Calculated properties

At the DFT (PBEsol) level, CuNbO3 in C2/m (-1.5% biaxial strain in the (100) plane) shows a lowest optical-branch frequency at the BZ center (negative for an imaginary mode) of 35.84 cm⁻¹.
At the DFT (PBEsol) level, monoclinic Ti₂HgIBr₃ in Cm, monoclinic shows a formation energy from the elements of -1.02 eV/atom.
According to r2SCAN+D3(BJ), trigonal Pt₃SSe₂Te₃ in P3m1, trigonal has an electronic density of states near the Fermi level (within about 0.2 eV) of 0.272 states/eV per atom.
In the lab, unstrained WRh (phase not stated) shows a band gap of 0 eV (a metal, no gap). At the HSE06 hybrid DFT level, orthorhombic WRh in Pmma, orthorhombic (biaxially strained by +1.2% in the (010) plane) shows a theoretical band gap of 0.00 eV.
According to r2SCAN+rVV10, tetragonal Lu₂CrAuC in P4/mmm, tetragonal (P = 4 GPa) has a theoretical band gap of 0.00 eV.
According to PET-OMAD-S (machine-learned potential), GeSi6C7 in I-4m2 has a bulk elastic modulus of 208 GPa.
At the BLYP level, ScO2 in C2/m (-1.5% uniaxial strain along [100]) shows a lowest optical-branch frequency at the BZ center (negative for an imaginary mode) of 180.0 cm⁻¹.
According to DFT (PBEsol), Sn2Si2CGe3 in Amm2 (-4.5% uniaxial strain along [001]) has a lowest optical-branch frequency at the BZ center (negative for an imaginary mode) of 43.58 cm⁻¹.
According to PET-OMat-S+D3(BJ) (machine-learned potential), tetragonal Cd₃Zn₂SeTe₄ in I4̄m2, tetragonal (remark: without LO-TO splitting) has a highest Γ-point phonon frequency of 194 cm⁻¹.
At the r2SCAN+D3(BJ) level, monoclinic HfSnO₄ in C2/m, monoclinic shows a density of 7.319 g cm⁻³, a mean nearest-neighbor separation of 2.089 angstrom, a length of lattice vector a of 10.70 angstrom, a lattice parameter b of 3.209 angstrom, a c lattice constant of 5.593 angstrom and a β (conventional cell) of 121.4 degrees.
According to vdW-DF-C09, tetragonal MnFe₂Ni₃ in P4/mmm, tetragonal has a magnetization M of 1.82 μB per atom.
At the DFT (PBEsol) level, monoclinic calcium metaniobate in C2/m, monoclinic shows a Hill shear modulus of 49.64 GPa, a Young's modulus E in the Hill approximation of 127.8 GPa, a VRH Poisson's ratio of 0.287, a longitudinal wave velocity of the polycrystalline aggregate of 6.177 km/s and a vt (polycrystal) of 3.375 km/s.
At the MACE-MPA-0+D3(BJ) (machine-learned potential) level, cubic Sr₂ZrPdO₆ in Fm3̄m, cubic shows a bulk elastic modulus of 146 GPa.
According to SG4, Zn2ScAl3O8 in R-3m has an electron effective mass of 0.35 mₑ.
At the HSE06 hybrid DFT level, tetragonal MnPdCuGe₂ in I4̄m2, tetragonal shows an electronic density of states near the Fermi level (within about 0.2 eV) of 0.274 states/eV per atom, a spin polarization near the Fermi level of 8.65 %, an elastic stiffness coefficient c11 of 76.19 GPa, an elastic stiffness coefficient c12 of 114.6 GPa, an elastic stiffness coefficient c13 of 96.12 GPa and an elastic stiffness coefficient c33 of 181.4 GPa.
At the HSE06 hybrid DFT level, cubic Nb₃CrC₄ in Pm3̄m, cubic (biaxially strained by +2% in the (001) plane) (remark: without LO-TO splitting) shows a highest Γ-point phonon frequency of 643 cm⁻¹.
According to DFT-LDA, tetragonal Sr₂RuN₂ in I4/mmm, tetragonal has a bulk elastic modulus of 85 GPa.
According to PET-MAD-S 1.6 (machine-learned potential), tetragonal Al₃P₂As in I4̄m2, tetragonal (P = 3 GPa) has an average κL at 300 K of 60.52 W/m-K, a lattice thermal conductivity κ⊥ (normal to c) at 300 K of 67.62 W/m-K and a lattice thermal conductivity (κxx + κyy + κzz)/3 at 300 K with one isotope per element of 60.52 W/m-K.
At the rVV10 level, orthorhombic Br₄ICl₃ in Imm2, orthorhombic shows a bulk elastic modulus of 15 GPa.
At the PET-OMAD-S (machine-learned potential) level, trigonal SrGaSb in P3m1, trigonal shows an elastic stiffness coefficient c44 of 30.77 GPa, a VRH Poisson's ratio of 0.278, a longitudinal wave velocity of the polycrystalline aggregate of 3.423 km/s, a vt (polycrystal) of 1.898 km/s and a θD from elastic constants of 206.2 K.
Measurements on In0.75Ga0.25P (P63mc) find a band gap of 1.6 eV (nanostructure, 10 K, photoluminescence assigned to band-to-band emission). According to B1WC, trigonal ordered In₀.₇₅Ga₀.₂₅P in P3m1, trigonal has a theoretical band gap of 1.31 eV.
According to DFT-LDA, Ga3AlP4 in P3m1 (on the lattice of Ga3AlAs4) has a theoretical band gap of 0.94 eV.
At the r2SCAN meta-GGA level, rhombohedral ordered Mg₀.₅Cd₀.₅Se in R3m, rhombohedral (remark: without LO-TO splitting) shows a highest Γ-point phonon frequency of 311 cm⁻¹.
At the PET-OMAD-S (machine-learned potential) level, HfZrAsN in R3m shows an atomic volume of 15.2 Å3/atom.
According to DFT (PBEsol), MgRh2In in P4/mmm has a lowest optical-branch frequency at the BZ center (negative for an imaginary mode) of 95.25 cm⁻¹, a phonon-limited in-plane resistivity ρab at 300 K of 4.275 μΩ-cm, a phonon-limited electrical resistivity ρc at 300 K of 4.293 μΩ-cm, an electron-phonon coupling strength λ of 0.104 and an electron mean free path (EMFP) at 300 K of 31.50 nm.
At the HSE06 hybrid DFT level, NiSnTe2 in R-3m shows an electronic density of states near the Fermi level (within about 0.2 eV) of 0.580 states/eV per atom and an average Fermi velocity of 7.712 10⁵ m/s.
According to r2SCAN meta-GGA, monoclinic ordered Hf₀.₅Ti₀.₅Se₂ in P2/m, monoclinic (+2% biaxial strain in (100), no Poisson relaxation) has a theoretical band gap of 0.23 eV.
At the r2SCAN meta-GGA level, CaTiPt2Al in I-4m2 shows an atomic volume of 19.3 Å3/atom.
At the HSE06 hybrid DFT level, monoclinic SiGeC₃ in Cm, monoclinic shows a formation energy from the elements of 0.83 eV/atom.
At the HSE06 hybrid DFT level, tetragonal Ba₂Mg₂As₂O in I4/mmm, tetragonal shows an elastic stiffness coefficient c13 of 17.20 GPa, an elastic stiffness coefficient c33 of 60.49 GPa, an elastic stiffness coefficient c44 of 23.26 GPa, a VRH Poisson's ratio of 0.201, a longitudinal wave velocity of the polycrystalline aggregate of 4.217 km/s and a vt (polycrystal) of 2.580 km/s.
At the HSE06 hybrid DFT level, tetragonal Mn₂CoGa in P4mm, tetragonal (at the lattice parameters of Mn₂CoAl) (remark: doubtful: it relaxed to a cell whose proportions differ from the given one's by over 8%) shows an electronic density of states near the Fermi level (within about 0.2 eV) of 0.264 states/eV per atom, a spin polarization near the Fermi level of -14.22 % and a largest local magnetic moment (spin contribution) of 4.391 μ_B.
At the PET-OMAD-S (machine-learned potential) level, monoclinic BaSr₃Pd₄Ag₂ in C2, monoclinic shows a Hill shear modulus of 22.98 GPa, a Young's modulus E in the Hill approximation of 60.79 GPa, an ω_max(Γ) of the simulation cell of 166.5 cm⁻¹, an energy of mixing ΔE_mix (reference states: Sr₂Pd₂Ag and Ba₂Pd₂Ag, both in space group Immm) of 4.856 meV/atom, a VRH Poisson's ratio of 0.322 and a longitudinal wave velocity of the polycrystalline aggregate of 3.491 km/s.